DFT results

K2NiF4-type Ca2SiO4 [I4/mmm], at 8 GPa
functional: HSE06 hybrid DFT
volume per atom: 10.2 Å³/atom
measured: Ca2SiO4 (P21/c) at ambient pressure: volume = 12.32 Å³/atom (diffraction)